[PBEsol] BaSi, thin (001)-oriented layer, thickness of about 10 Å, with substitution of the outermost Ba by La (remark: doubtful): density of states within about 0.2 eV of the Fermi level = 0.286 states/eV per atom
[MACE-MPA-0 (machine-learned potential)] L12 PtCu3: volume = 13.0 Å³/atom
[PBEsol] Al2BiLaO6 [I-42m]: calculated band gap = 2.43 eV
[PBEsol] Ni2Sc [Fd-3m], Hf atom occupying a Sc lattice site (HfSc), sublattice concentration 1/8: substitution energy = 0.09 eV
[r2SCAN] MnS [I-4m2], Zn atom occupying a Mn lattice site (ZnMn), sublattice concentration 1/16: lattice constant a = 3.939 Å, lattice constant c = 5.468 Å, mean distance from the doped site to its 4 nearest neighbours = 2.344 Å, change in volume per atom = -0.376 %
[PBE] (100) Sn2Au2CuAg surface [Immm], 6.0 Å thick film: work function = 4.33 eV
[PBE] AlGa2N3 [P3m1], Hg atom occupying a Ga lattice site (HgGa) (site 2 of 2), sublattice concentration 1/8: lattice constant a = 3.207 Å, lattice constant c = 7.938 Å, mean distance from the doped site to its 4 nearest neighbours = 2.222 Å, change in volume per atom = 3.462 %
[PBEsol] (010) FeLa2O2S2 surface [C2/m], 7.8 Å thick film: surface energy = 0.89 J/m2
[r2SCAN] half-Heusler ZnLiP: shear modulus (Hill average) = 56.83 GPa, Young's modulus (Hill average) = 133.7 GPa, elastic constant C11 = 137.8 GPa, elastic constant C12 = 34.29 GPa, elastic constant C44 = 60.50 GPa, Poisson's ratio (Hill average) = 0.176
[vdW-DF] Pt4S2SbSe5 [P3m1], far pair (remark: doubtful: it includes the strain energy of another functional's geometry): interaction energy of the pair (negative for attraction) = -0.174 eV
[LDA] GaAlSc2O6 [R3] (remark: doubtful): electron effective mass = 0.65 m_e
[PBEsol] SnTaS4, Bi atom occupying a Ta lattice site (BiTa) in a sheet, sublattice concentration 1/6 (remark: doubtful): substitution energy = 2.05 eV
[PBE] anatase-type ZrO2: calculated smallest direct gap = 4.175 eV [experimental value: ZrO2 (monoclinic, P21/c): smallest direct gap 5.3 eV (electron energy loss spectroscopy)]
[rev-vdW-DF2] H4CdZnO4 [P2/m], Al atom occupying a Zn lattice site (AlZn), sublattice concentration 1/4: calculated widest gap near the Fermi level = 1.920 eV, calculated gap between filled and empty levels = 0.000 eV
[revTPSS] Al9NbTi2 [P-1], neutral Al vacancy (VAl) (site 4 of 4), 24 atoms per supercell, pure elements as reference (remark: doubtful: it includes the strain energy of another functional's geometry): formation energy = 2.71 eV
[PBEsol] VO2, thin (100)-oriented layer, thickness of about 11 Å, with substitution of the outermost O by S: work function = 5.82 eV